DFT results

| Crystal | Symmetry | Case | Functional | Result | expt. |
|---|---|---|---|---|---|
| beta-thallium(I) orthovanadate | - | (010) facet | r²SCAN | surface energy 0.28 J/m² | - |
| Al4GaFe5 | #123 | (105) facet | r²SCAN | work function 4.72 eV | - |
| GeSiO4 | P3121 | - | the study of doping limits (r2SCAN, against HSE06's band edges) | n-type doping limit below the conduction-band bottom 0.18 eV | - |
| Be2ZnBaO4 | #190 | - | HSE06 | magnetic moment 0.00 μB per atom | - |
| GaAuMg2 | #225 | - | r²SCAN | volume 17.9 Å³ per atom | - |
| CoTi2S4 | C2/m | - | r²SCAN | largest atomic moment 1.76 μB; magnetisation 0.00 T; size of the spin polarisation at Fermi level 0.00 %; lead of parallel spins over the best other order -26 meV per magnetic atom | - |
| Zr7AgO16 | #1 | - | r²SCAN | bulk modulus 195 GPa | - |
| ScAu7Ba4F32 | #1 | - | r²SCAN | electronic permittivity by r2SCAN 2.50 | - |
| magnesium tungsten oxide | #12 | - | r²SCAN | bulk modulus 94 GPa | MgWO4 (wolframite, P2/c): bulk modulus 160 GPa (powder, high-pressure x-ray diffraction) |
| LiMgCuAl | F-43m | - | PBEsol | bulk modulus 70 GPa | - |
| Sc8C3N | #166 | interstitial Cl | r²SCAN | binding energy of one added Cl atom 3.46 eV; volume that one added Cl atom takes up 10.9 Å³; change of the cell's net moment with one Cl atom added 0.00 μB | - |
| CuMnCl3 | R-3 | - | PBEsol | shear modulus 7 GPa; Young's modulus 19 GPa | - |
| AlFe4Zr | #216 | (100) facet | r²SCAN | surface energy 2.24 J/m² | - |
| Mo6Fe6LaSr11O36 | #1 | interstitial S | r2SCAN+U | change of the cell's net moment with one S atom added 0.00 μB | - |
| sodium pentafluorotellurate(IV) | #62 | (011) facet | r2SCAN+rVV10 | surface energy 0.26 J/m² | - |
| MoNpBa2O6 | #87 | - | r2SCAN+U | formation energy -3.09 eV per atom | - |
| disodium tellurate | #60 | - | HSE06 | formation energy -1.41 eV per atom | Na2TeO4 (phase not stated): formation enthalpy -1309 kJ/mol |
| HgAg2SiTe4 | #121 | (102) facet | r²SCAN | adsorption energy of whole H2O in r2SCAN -0.73 eV | - |
| Al5Ca | #191 | (10-11) facet | r2SCAN+rVV10 | surface energy 1.02 J/m² | - |
| SrCaO4 | #5 | - | DD-r2SCANH with spin-orbit coupling | theoretical band gap 6.96 eV | - |
| MgPt2Al | Fm-3m | - | r²SCAN | magnetic moment 0.00 μB per atom | - |
| rubidium manganate | #62 | (102) facet | r²SCAN | surface energy 0.27 J/m² | - |
| Ga2Zn3Se6 | #5 | - | r²SCAN | magnetic moment 0.00 μB per atom | - |
| Al2Ba4Te2S5 | #127 | - | r²SCAN | density 4.52 g/cm³; energy above competing phases 43 meV/atom; cohesive energy 4.59 eV/atom | - |